First-principles data

PBE0@PBE predicts that the zinc-blende tin carbide (110) surface (slab thickness 7.1 Å, H-passivated) has an ionization potential of 5.37 eV.
r2SCAN predicts that TaNbC<sub>2</sub> in P3m1 has an electronic DOS in a window of about ±0.4 eV centered on the Fermi energy of 0.708 states/eV per atom.
SevenNet-l3i5+D3(BJ) (machine-learned potential) gives indium nitride a cell volume per atom of 15.8 Å3/atom. Measurements on InN (P63mc) find a volume of 15.39 Å³/atom (diffraction).
LDA gives the hcp rhodium (0001) surface (t<sub>film</sub> = 8.7 Å) an electronic DOS in a window of about ±0.2 eV centered on the Fermi energy of 1.886 states/eV per atom.
MACE-MPA-0+D3(BJ) (machine-learned potential) gives the CaMgO<sub>4</sub> (001) surface in P2<sub>1</sub>/c (t<sub>film</sub> = 7.8 Å) a surface formation energy of 0.89 J m-2.
PBE predicts that Cd substituting for Al in AlCu in R-3m (1 in 16) has an electronic DOS in a window of about ±0.4 eV centered on the Fermi energy of 0.302 states/eV per atom.
WC predicts that a (001) thin film of copper (approximately 7 Å thick) has an electronic DOS in a window of about ±0.2 eV centered on the Fermi energy of 0.365 states/eV per atom.
PBEsol gives the (100) surface of Re2Ni4GaAl in C2/m (3.5 Å film) a calculated band gap of 0.00 eV.